First-principles data

Compound  Space group  System  Method  Remark  Result  lab value
monoclinic InScAl4N6  Cm  -  MACE-MPA-0 (machine-learned potential)  -  formation energy -1.19 eV per atom  -
orthorhombic CoPtGeSi  Pmn21  -  GGA-PBE  -  density of states within about 0.2 eV of the Fermi energy 0.195 states/eV per atom  -
orthorhombic molybdenum monophosphide (MoP)  Pnma  -  GGA-PBEsol  -  density of states within about 0.2 eV of the Fermi energy 0.511 states/eV per atom  -
cubic Nb3AlN4  Pm-3m  -  MACE-MPA-0 (machine-learned potential)  -  mean atomic volume 10.7 Å³/atom  -
orthorhombic CsGeI2Br  Pmmm  uniaxial strain ε = +2% along [100]  GLLB-SC  doubtful  electron band mass 0.25 m_0  -
cubic HfNiSi  F-43m  -  PET-OMat-S (machine-learned potential)  -  formation energy -0.81 eV per atom  -
orthorhombic NbMo3S8  Imm2  (001)-plane biaxial strain: +1%  GFN1-xTB (tight binding)  -  density of states within about 0.4 eV of the Fermi energy 0.329 states/eV per atom  -
TaNbO5  P2/m  -0.5% biaxial strain in the (010) plane  GGA-PBEsol  -  mean atomic volume 12.2 Å³/atom  -
TaAl2  P6222  at 4 GPa  MACE-MPA-0 (machine-learned potential)  -  mean atomic volume 16.1 Å³/atom  -
PbTaGe2  Pmm2  -  AM05  doubtful  density of states within about 0.2 eV of the Fermi energy 0.401 states/eV per atom  -
monoclinic Ge13C3  Cm  -  GGA-PBE  -  mean atomic volume 19.3 Å³/atom  -
tetragonal Pb2TiRuO6  P4/mmm  -  rVV10  -  mean atomic volume 12.7 Å³/atom  -
orthorhombic TaNbWC3  Imm2  -  PET-OMat-S (machine-learned potential)  -  mean atomic volume 11.1 Å³/atom  -
tetragonal ordered In0.75Ga0.25P  P-4m2  +1.6% equibiaxial strain in (001), other strain components zero  HSE06@PBE  -  calculated band gap 1.08 eV  In0.75Ga0.25P (P63mc): band gap = 1.6 eV (nanostructure, 10 K, photoluminescence assigned to band-to-band emission)
Ga2CS  R3m  -2% uniaxial strain along [0001]  AM05  -  E(ε) − E(0) 2.701 meV/atom; uniaxial normal stress (compression negative) -2.907 GPa  -
RuNi2Si6  P-3m1  -  SevenNet-0 (machine-learned potential)  -  mean atomic volume 14.0 Å³/atom  -
W2Se3Te  P-3m1  -  PET-MAD-S 1.6+D3(BJ) (machine-learned potential)  -  mean atomic volume 21.8 Å³/atom  -
triclinic HfMoPt8  P-1  -  PET-MAD-S 1.6 (machine-learned potential)  -  formation energy -0.55 eV per atom  -
hexagonal PtSn  -  uniaxial strain ε = +1% along [11-20]  GGA-PBEsol  -  electronic density of states at the Fermi level N(EF) 0.366 states/eV per atom; mean carrier speed at the Fermi energy 9.796 10⁵ m/s; E(ε) − E(0) 0.404 meV/atom; uniaxial normal stress (compression negative) 0.511 GPa  -
TiRu2Al  P4/mmm  +3% uniaxial strain along [001], other dimensions held  PBE+SOC  -  density of states within about 0.2 eV of the Fermi energy 0.619 states/eV per atom; mean carrier speed at the Fermi energy 3.780 10⁵ m/s  -
PbTi2VO7  P21/m  -  PBE+U  -  mean atomic volume 12.5 Å³/atom  -
orthorhombic NaAuO  Cmme  -  GGA-PBEsol  -  formation energy -0.74 eV per atom  -
orthorhombic sodium stannite (Na2SnO2)  P212121  -  GGA-PBEsol  -  mean atomic volume 16.4 Å³/atom  -
triclinic Mo6PbSe4S4  P-1  +1% equibiaxial strain in (001), other strain components zero  GGA-PBE  doubtful: the average over energy may be far from the value at the Fermi level itself, and can even change the other way  density of states within about 0.4 eV of the Fermi energy 0.454 states/eV per atom  -
cubic manganese monotelluride (MnTe)  F-43m  3 GPa  GGA-PBE  -  mean atomic volume 30.3 Å³/atom  MnTe (P63/mmc) at ambient pressure: volume = 25.20 Å³/atom (diffraction)
monoclinic ordered W0.5Mo0.5SSe  Pm  +3% equibiaxial strain in (001), other strain components zero  r2SCAN+rVV10  -  calculated band gap 0.40 eV  W0.5Mo0.5SSe (alloy, P63/mmc): optical gap = 1.74 eV (nanostructure, UV-Vis absorbance)
Mn2GaAl2Pb  P4mm  on the lattice of Mn2GaAl2Ge  r2SCAN+rVV10  -  density of states within about 0.2 eV of the Fermi energy 0.322 states/eV per atom; spin polarization around the Fermi energy -10.79 %; maximum atom-resolved spin moment 2.311 Bohr magnetons  -
orthorhombic dicesium trisulfide (Cs2S3)  Cmc21  -  DFT-LDA  doubtful: it includes the strain energy of another functional's geometry  formation energy -0.99 eV per atom  -
hexagonal NiPd  P-6m2  -  PET-OMat-S (machine-learned potential)  -  Hill shear modulus 55.28 GPa; VRH-averaged elastic modulus E 150.3 GPa; C11 259.1 GPa; C12 142.5 GPa; C13 130.4 GPa; C33 286.1 GPa  -
calcite-type gallium orthoborate  R-3c  +3% equibiaxial strain in (0001), other strain components zero  GGA-PBE  doubtful  hole eff. mass (directional harmonic avg.) 1.437 m_0; E(ε) − E(0) 23.82 meV/atom  -
RbKAs2F12  P-1  +1.6% biaxial strain in the (001) plane, other dimensions held  HSE06@PBE  -  calculated band gap 7.76 eV  -
3R-niobium(IV) sulfide  -  -  revPBE  -  density of states within about 0.2 eV of the Fermi energy 0.860 states/eV per atom; mean carrier speed at the Fermi energy 2.482 10⁵ m/s  -